Simulation summary

IrCu3 in C2/m, #12 was studied in LDA, where its electronic density of states near the Fermi level (within about 0.2 eV) equals 0.677 states/eV per atom and its mean Fermi velocity ⟨v_F⟩ equals 3.797 10⁵ m/s.
CrPdOSe in Pm, #6 was studied in r²SCAN, where its electronic density of states near the Fermi level (within about 0.4 eV) equals 0.490 states/eV per atom and its maximum site-projected spin moment equals 2.725 μB.
K3NbO8 in I-42m, #121 ((100) in-plane biaxial strain of +1.2%) was studied in MACE-MPA-0 (machine-learned potential), where its strain energy equals 0.819 meV/atom and its direction-averaged in-plane stress σ_ip (positive for tension) equals 0.657 GPa.
anduoite (RuAs2) (under biaxial strain of +2.4% in the (001) plane, other dimensions fixed) was studied in MACE-MPA-0 (machine-learned potential) (remark: without LO-TO splitting), where its ω_max(Γ) equals 230 1/cm.
CdHgSSe in P3m1 was studied in GGA-PBE, where its elastic modulus C44 equals 12.78 GPa, its Poisson's ratio (Hill) equals 0.358, its polycrystalline longitudinal sound velocity equals 3.289 km/s, its polycrystalline shear wave velocity equals 1.548 km/s and its Debye temperature derived from elastic moduli equals 170.0 K.
Within GGA-PBE, GeSi3O8 in Cmmm, #65 (under biaxial strain of +1.6% in the (001) plane, other dimensions fixed) is found to have a m_e* of 0.40 m₀.
HfMoN2 in P-3m1 was studied in SCAN (remark: doubtful), where its mean Fermi velocity ⟨v_F⟩ equals 3.570 10⁵ m/s.
Within PBE+D3(BJ), TaW2MoS8 in P-6m2, #187 ((0001) in-plane biaxial strain of -1%) is found to have an out-of-plane strain ε_⊥ for the (0001) orientation of 0.297 %.
Within HSE06, a sheet of WSeTe (remark: doubtful) is found to have an IP of 4.93 eV.
GeSi4C in P3m1, #156 was studied in MACE-MPA-0 (machine-learned potential), where its elastic modulus C44 equals 35.30 GPa, its Poisson's ratio (Hill) equals 0.324 and its Vickers hardness (empirical model) equals 5.124 GPa.
KAl2Ga in F-43m, #216 was studied in GGA-PBEsol, where its lowest ω_opt(Γ) (< 0 if imaginary) equals 106.8 1/cm.
La2TiMnO6 in Fm-3m, #225 was studied in MS2 (remark: doubtful: it includes the strain energy of another functional's geometry), where its E_f equals -3.14 eV per atom.
MnS in I-4m2, #119 ((001) in-plane biaxial strain of -2.25%) was studied in PET-OMat-S (machine-learned potential) (remark: doubtful), where its strain energy equals 3.321 meV/atom and its direction-averaged in-plane stress σ_ip (positive for tension) equals -1.048 GPa.
Mo4Te3 in R-3m, #166 was studied in optB88-vdW, where its electronic density of states near the Fermi level (within about 0.2 eV) equals 0.799 states/eV per atom.
ScGe2InTe5 in P3m1 was studied in r²SCAN (remark: doubtful), where its electronic density of states near the Fermi level (within about 0.2 eV) equals 0.106 states/eV per atom.
Within MACE-MPA-0+D3(BJ) (machine-learned potential), Ba2ZrSnO6 in P4/mmm, #123 is found to have a lowest ω_opt(Γ) (< 0 if imaginary) of 75.34 1/cm.
Within WC, MnCoNi in P3m1 (+3% biaxial strain in the (0001) plane, other dimensions held) (remark: doubtful) is found to have a magnetic moment per atom of 0.41 μ_B/atom.
LaY2LuO6 in Pm, #6 (+2.25% shear, axes [001] and [010]) was studied in HSE06@PBE, where its computed energy gap equals 5.84 eV.
tetra-auricupride (AuCu) ((001) in-plane biaxial strain of -1%) was studied in revPBE+D3(BJ), where its electronic density of states near the Fermi level (within about 0.2 eV) equals 0.315 states/eV per atom and its mean Fermi velocity ⟨v_F⟩ equals 11.00 10⁵ m/s.
PbFCl-type SrFCl (+1.5% [100] uniaxial strain) was studied in GGA-PBEsol, where its V/N equals 19.4 A^3/atom. As measured, unstrained SrFCl (P4/nmm) has a volume of 19.74 Å³/atom (diffraction).
Within GFN1-xTB (tight binding), InGaAl2P3As in Pmm2 is found to have a V/N of 22.7 A^3/atom.
Within HSE06@PBE, PbSrHfSnO6 in P4/mmm, #123 is found to have a computed E_g^dir of 4.140 eV.
Within GGA-PBEsol, CaPbHf2O6 in P4/mmm, #123 is found to have a V/N of 13.6 A^3/atom.
Ta2MoZn in Fm-3m, #225 was studied in GGA-PBE, where its V/N equals 16.7 A^3/atom.